First-principles data

| Crystal | Symmetry | Theory | Remark | Volume per atom [Å³/atom] | experiment |
|---|---|---|---|---|---|
| TaTiPtAl₃ | P6₃mc | PBEsol | - | 15.3 | - |
| W₂Co₃Ni₃ | R32 | MACE-MPA-0 (machine-learned potential) | - | 12.1 | - |
| SrHfPd₂ | P4/mmm | PBEsol | - | 21.2 | - |
| Hg₂ZnTe₃ | Cc | Stillinger-Weber (force field) | - | 31.8 | - |
| Pd₅Se₄ | P2₁/c | PET-OMAD-S (machine-learned potential) | - | 18.2 | - |
| Sn₃Cu₂Ag | R-3c | r2SCAN+SOC | - | 20.1 | - |
| Cu2Pd8Pt | C2/m | PBEsol | - | 14.0 | - |
| ScNbP | Pnma | PBEsol | - | 16.6 | - |
| ordered Ba₀.₂₅Sr₀.₇₅Po | Pm-3m | PET-MAD-S 1.6 (machine-learned potential) | - | 41.3 | - |
| MgZnGa | C2/m | PET-MAD-S 1.6 (machine-learned potential) | - | 17.5 | - |
| PtNi₃B₂ | Fmm2 | PET-OMat-S (machine-learned potential) | - | 9.7 | - |
| W₃Mo₂S₅Se₅ | Cm | r2SCAN+D3(BJ)-ATM | - | 19.6 | - |
| WTiSiC₃ | P3m1 | r2SCAN | - | 12.1 | - |
| Sc2AgZn | Pmma | PBEsol | - | 18.7 | - |
| Ca₂AuGa | Amm2 | r2SCAN+SOC | - | 25.6 | - |
| ZnGeWO₆ | P-31c | PBEsol | - | 10.1 | - |
| MgYAl₄ | P-3m1 | r2SCAN | - | 19.2 | - |
| Rh₃Ni₇ | C2/m | r2SCAN | doubtful | 11.7 | - |
| ordered CoIn₀.₂₅Al₀.₇₅ | Pmmm | r2SCAN | - | 12.2 | - |
| Li₂MgTiO₄ | I-4m2 | PBEsol | - | 8.8 | - |
| K₂Na₂Ag₂SbBi | Pm | SevenNet-l3i5 (machine-learned potential) | - | 31.9 | - |
| B2 barium selenide | - | PET-OMAD-S (machine-learned potential) | - | 30.2 | BaSe (Fm-3m): volume 35.94 Å³/atom (diffraction) |
| Nb₅Cr₄Fe | P4/mmm | SevenNet-l3i5 (machine-learned potential) | - | 14.8 | - |
| ThSi₂ (thorium disilicide) | P6/mmm | GAM | - | 18.5 | volume 19.35 Å³/atom (diffraction) |
| Rb₂AgNbS₄ | Fddd | PBEsol | - | 28.8 | volume 29.60 Å³/atom (diffraction) |
| Ba₅AgZn₄ | P4/mmm | r2SCAN | - | 34.0 | - |
| K₃YCl₆ | R-3 | HSE06 | - | 33.4 | - |
| TaW₂ | P2₁/m | r2SCAN+rVV10 | - | 16.4 | - |
| HgSe | Pnma | r2SCAN+D3(BJ) | - | 27.7 | HgSe (F-43m): volume 28.07 Å³/atom (diffraction) |
| ordered In₀.₆Al₀.₄P | C2 | MACE-MPA-0+D3(BJ) (machine-learned potential) | - | 23.5 | - |
| Cd₂Hg₄S₅Te | P3 | PBEsol | - | 26.7 | - |
| Zr3Co2Cu3 | P-62m | PBEsol | - | 15.2 | - |